GGA-PBE run on La2Fe2Zn3Sn (space group Cmcm) finished: largest atomic spin magnetic moment = 2.450 Bohr magnetons
r2SCAN meta-GGA run on Fe2Co2Pd (space group R3m, No. 160) finished: largest atomic spin magnetic moment = 3.047 Bohr magnetons
DFT-LDA run on NiCrO4 (space group Cmcm, No. 63), +1.6% equibiaxial strain in (001) finished: largest atomic spin magnetic moment = 1.033 Bohr magnetons, strain energy Es = 3.472 meV per atom, mean in-plane stress σ∥ (positive = tensile) = 3.617 GPa
PBE+U run on Na3Tl2CoO4 (space group Pmn2_1, No. 31) finished: largest atomic spin magnetic moment = 2.920 Bohr magnetons
PBE+U run on MnAs2F12 (space group I-42d, No. 122) finished: largest atomic spin magnetic moment = 4.700 Bohr magnetons
r2SCAN meta-GGA run on Rb4KFe3O6 (space group I-42d, No. 122) finished: largest atomic spin magnetic moment = 3.840 Bohr magnetons
r2SCAN meta-GGA run on Li3Mn3O4F4 (space group C2/m) finished: largest atomic spin magnetic moment = 3.830 Bohr magnetons
r2SCAN meta-GGA run on spinel Mn2GaO4 finished: largest atomic spin magnetic moment = 4.210 Bohr magnetons
DFT-LDA run on BaMnSb2 (space group I4/mmm, No. 139), +3% equibiaxial strain in (001) finished: largest atomic spin magnetic moment = 3.650 Bohr magnetons [experimental value: BaMnSb2 (I4/mmm): ordered moment 3.95 μB (for Mn, at 4 K, by neutron diffraction, on a single crystal)]
GGA-PBE run on Sr2TiMnO6 (space group P4/mmm), P4/mmm order with 67% unlike pairs finished: largest atomic spin magnetic moment = 2.489 Bohr magnetons
PBE+U run on Sr6Y2Fe4O15 (space group C2, No. 5) finished: largest atomic spin magnetic moment = 4.180 Bohr magnetons
GGA-PBEsol run on NiNb2O6 (space group P4_2/mnm, No. 136) finished: largest atomic spin magnetic moment = 1.507 Bohr magnetons
GGA-PBEsol run on Gd2CuO4 (space group I4/mmm, No. 139), at the lattice parameters of Pr2CuO4 finished: largest atomic spin magnetic moment = 6.774 Bohr magnetons
r2SCAN+rVV10 run on Re2O4Cl5 (space group P1, No. 1), +0.75% equibiaxial strain in (001) finished: largest atomic spin magnetic moment = 0.782 Bohr magnetons, strain energy Es = -0.004 meV per atom, mean in-plane stress σ∥ (positive = tensile) = 0.151 GPa
GGA-PBEsol run on bcc Fe (space group Im-3m) finished: largest atomic spin magnetic moment = 2.114 Bohr magnetons, νH = 0.301, polycrystalline longitudinal sound velocity = 6.463 km s⁻¹, polycrystalline shear wave velocity = 3.450 km s⁻¹, Debye temperature ΘD from the average sound velocity = 518.4 K [experimental value: ordered moment 2.18 μB (for Fe, spin moment, 3d plus 4s, neutron diffraction), Poisson's ratio 0.29 (polycrystal, 295 K), longitudinal speed of sound 5.96 km/s (bulk (plate) velocity), transverse speed of sound 3.2 km/s (isotropic average), Debye temperature 470 K (α (bcc), ferromagnetic)]
LDA+U run on MnPS3 (space group C2/m, No. 12) finished: largest atomic spin magnetic moment = 4.272 Bohr magnetons [experimental value: ordered moment 4.43 μB (for Mn, by neutron diffraction)]
GGA-PBE run on orthorhombic CrVO4 (space group Cmcm) finished: largest atomic spin magnetic moment = 2.302 Bohr magnetons, E − E(Cmmm) = -55.68 meV per atom [experimental value: ordered moment 2.1 μB (for Cr, 4.2 K)]
RPBE+U run on SrCu2B2O6 (space group I4/mcm, No. 140), +3% equibiaxial strain in (100) (remark: not the ground state; doubtful) finished: largest atomic spin magnetic moment = 0.718 Bohr magnetons
HSE06 hybrid DFT run on TiVO4 (space group Pmn2_1, No. 31), at the lattice parameters of TiMnO4 finished: largest atomic spin magnetic moment = 0.800 Bohr magnetons
r2SCAN meta-GGA run on Rb2KNiF6 (space group P-1, No. 2) finished: largest atomic spin magnetic moment = 2.210 Bohr magnetons
r2SCAN meta-GGA run on MgMnSe2 (space group P-4m2, No. 115), under an applied pressure of 1.5 GPa finished: largest atomic spin magnetic moment = 4.239 Bohr magnetons
r2SCAN meta-GGA run on Li2Ti7V2O19 (space group C2/m, No. 12) finished: largest atomic spin magnetic moment = 1.000 Bohr magnetons
DFT-LDA run on CaRuO2Se (space group P4/mmm), at 15 GPa (remark: doubtful) finished: largest atomic spin magnetic moment = 0.000 Bohr magnetons
PBE+U run on Mn2CuAs2O8 (space group P2_1/c, No. 14) finished: largest atomic spin magnetic moment = 4.600 Bohr magnetons
PBEsol+U run on Rb2MnSe2 (space group Ibam, No. 72), +5.4% shear deformation between [010] and [100] finished: largest atomic spin magnetic moment = 4.521 Bohr magnetons
PBE+U run on Gd9Nb4As (space group P63/mmc) finished: largest atomic spin magnetic moment = 7.150 Bohr magnetons
DFT-LDA run on Co2Si (space group Fm-3m, No. 225), FM spin arrangement finished: largest atomic spin magnetic moment = 0.236 Bohr magnetons
r2SCAN meta-GGA run on Li2MnRhF7 (space group Ima2, No. 46) finished: largest atomic spin magnetic moment = 4.560 Bohr magnetons
DFT-LDA run on H2InFeO4 (space group Pm) finished: largest atomic spin magnetic moment = 3.916 Bohr magnetons
GGA-PBEsol run on MnNiZn2Te4 (space group Pmm2, No. 25) (remark: doubtful) finished: largest atomic spin magnetic moment = 3.912 Bohr magnetons
r2SCAN meta-GGA run on FeHg2F6 (space group P-3m1, No. 164) finished: largest atomic spin magnetic moment = 4.250 Bohr magnetons
GGA-PBE run on BaCo4In2Ge4 (space group I-42m, No. 121) finished: largest atomic spin magnetic moment = 0.000 Bohr magnetons